First-principles data

tetragonal BeGeSb2 in I-42d by HSE06 with spin-orbit coupling -> excess of the least direct gap over the band gap by HSE06 with spin-orbit coupling 0.40 eV, narrowing of HSE06's band gap by spin-orbit coupling 0.21 eV
MgZrGa2 in P4/mmm, (100) surface by r2SCAN -> surface energy 1.23 J/m²
orthorhombic SrGa2Te2Se2 in Cccm by r²SCAN+rVV10 -> shear modulus 19 GPa, Young's modulus 47 GPa
cubic Er3Cu3Sb4 in I-43d by r2SCAN -> formation energy -0.80 eV per atom
Ba2YGaTe5 in Cmc21 by r²SCAN+rVV10 -> volume 35.5 Å³ per atom [lab value: volume 34.73 Å³/atom (153 K, diffraction)]
cubic Cu3AsS4 in P-43m by r2SCAN -> net magnetic moment 0.00 μB per atom
monoclinic LaIn3S6 in P2_1/m by r²SCAN+rVV10 -> volume 22.3 Å³ per atom
alpha-lithium aluminate by G0W0 with the Bethe-Salpeter equation (from r²SCAN) (remark: estimated for the indirect exciton, with the direct one at 9.48 eV) -> calculated optical gap by G0W0 and the Bethe-Salpeter equation 9.37 eV